Computed values

| Crystal | Symmetry | System | Theory | Remark | Result | experiment |
|---|---|---|---|---|---|---|
| W | Im-3m | - | r2SCAN | - | D(E) averaged from about 0.4 eV below to about 0.4 eV above EF 0.424 states/eV per atom | - |
| half-Heusler ScNiSb | - | under biaxial strain of -0.5% in the (111) plane | PET-OMat-S (machine-learned potential) | - | average lattice thermal conductivity at 300 K 12.89 W/mK; in-plane (⊥ c) lattice thermal conductivity at 300 K 13.02 W/mK; lattice thermal conductivity parallel to c (300 K) 12.62 W/mK; orientation-averaged phonon thermal conductivity at 300 K for isotopically pure material 13.28 W/mK | unstrained ScNiSb (F-43m): thermal conductivity = 8.1 W/(m K) (295 K, measured total) |
| rhombohedral lithium azide | No. 166 | - | PBEsol | - | static εr 8.9 | - |
| hexagonal palladium sulfide | No. 194 | keeping the NiS lattice | r2SCAN | - | bulk resistivity × MFP, basal plane 19.34 10⁻¹⁶ Ω m²; ρ × λ parallel to the c axis 7.702 10⁻¹⁶ Ω m² | - |
| rhombohedral zinc silicon nitride | No. 160 | under biaxial strain of +1.5% in the (0001) plane | PBE+D3(BJ) | - | hole effective mass (harmonic mean over directions) 0.525 m0; Hill-averaged shear modulus GH 88.15 GPa; Young's modulus E in the Hill approximation 224.1 GPa; elastic constant C11 299.5 GPa; elastic constant C12 102.0 GPa | - |
| wurtzite aluminum nitride | - | under biaxial strain of -0.75% in the (0001) plane | GW (G0W0 from PBE) | - | theoretical E_gap 5.82 eV | unstrained AlN (wurtzite, P63mc): band gap = 6.2 eV (300 K, direct) |
| zinc-blende BP | F-43m | - | r2SCAN | - | theoretical E_gap 1.40 eV | band gap = 2.0 eV (adamantine, 300 K) |
| cubic niobium-tin | - | - | PBE | doubtful: it includes the strain energy of another functional's geometry | E_f -0.17 eV/atom | NbSn0.3333 (alloy, Pm-3n): formation enthalpy = -21.59 kJ/mol, or -0.1678 eV/atom (298 K, Knudsen effusion mass spectrometry at high temperature) |